formula	space group	system	expt.	theory	remark	result
TiKCsF6	No. 149	-	-	DFT-HSE06	-	calculated minimum direct band gap 7.229 eV
YNaSSe	No. 160	-	-	DD-r2SCANH	-	calculated minimum direct band gap 4.282 eV
CsSbCl6	No. 148	biaxially strained by +2.4% in the (0001) plane, cell otherwise fixed	-	DFT-PBEsol	-	calculated minimum direct band gap 2.051 eV
β-Sn3N4	-	-	Sn3N4 (γ, spinel, Fd-3m): band gap = 1.55 eV	PBEsol+D3(BJ)	doubtful: the gap is so narrow that the bands may be crossed or inverted	calculated minimum direct band gap 0.087 eV
Al2IBr	No. 12	at the lattice parameters of Ga2IBr	-	r2SCAN+D3(BJ)	-	calculated minimum direct band gap 0.839 eV
WBa2O5	No. 62	ε_[001] = +3%, uniaxial	unstrained WBa2O5 (Pnma): band gap = 3.9 eV (powder, UV-vis diffuse reflectance)	DFT-r2SCAN	-	calculated minimum direct band gap 3.313 eV
GaAsSiS	P3m1	-	-	PBEsol+D3	-	calculated minimum direct band gap 1.142 eV
Cu3TlS2	No. 164	-	-	rVV10	-	calculated minimum direct band gap 0.702 eV
VInO4	No. 30	at the lattice parameters of InNbO4	-	DFT-HSE06	-	calculated minimum direct band gap 3.502 eV
Ge3Si3C2	Pmm2	at 6 GPa	-	DFT-HSE06	doubtful	calculated minimum direct band gap 0.329 eV
BaAg2SiSe2Te2	C2	-	-	TASK	-	calculated minimum direct band gap 1.470 eV
chalcopyrite CuBSe2	-	-	-	DFT-HSE06	-	calculated minimum direct band gap 2.424 eV
PdCaF6	No. 225	(111)-plane biaxial strain: +2%	-	LC-ωPBE	-	calculated minimum direct band gap 10.17 eV
Al5P4Sb	I-4	-4.5% biaxial strain in the (001) plane, other dimensions held	-	DFT (LDA)	-	calculated minimum direct band gap 1.222 eV
Sc2InAlN4	Cmmm	-3% biaxial strain in the (100) plane	-	SCAN	-	calculated minimum direct band gap 1.154 eV
AlGaN2	No. 59	at a pressure of 4 GPa	-	HSEsol	-	calculated minimum direct band gap 3.876 eV
BeK2GeTe4	No. 82	biaxially strained by +3% in the (001) plane, cell otherwise fixed	-	DFT-HSE06	-	calculated minimum direct band gap 2.073 eV
SnCl4	I-42m	-	-	HSE06+D3	-	calculated minimum direct band gap 5.093 eV
rutile SnO2	No. 136	under +1.2% shear between [001] and [110]	SnO2 (P42/mnm): band gap = 3.7 eV (n-type)	DFT-HSE06	-	calculated minimum direct band gap 2.925 eV; energy relative to the unstrained structure 0.548 meV/atom; σ_shear 1.217 GPa
ZnCdMg2Se4	No. 111	at the lattice parameters of Mg2CdZnS4	-	DFT-HSE06	-	calculated minimum direct band gap 3.232 eV
hexagonal CdSe	-	under +2.25% shear between [1-100] and [0001]	unstrained CdSe (P63mc): band gap = 1.8 eV (0 K)	PBEsol+SOC	-	calculated minimum direct band gap 0.356 eV
cubic AlSb	-	(111)-plane biaxial strain: -2%	unstrained AlSb (F-43m): smallest direct gap = 2.21 eV (298 K)	DFT-PBEsol	-	calculated minimum direct band gap 1.524 eV
Au2BrI	No. 113	ε_[110] = +1%, uniaxial	-	evGW0@r2SCAN	-	calculated minimum direct band gap 2.761 eV
Nb2YK3O8	No. 164	-	-	SCAN+rVV10	-	calculated minimum direct band gap 4.908 eV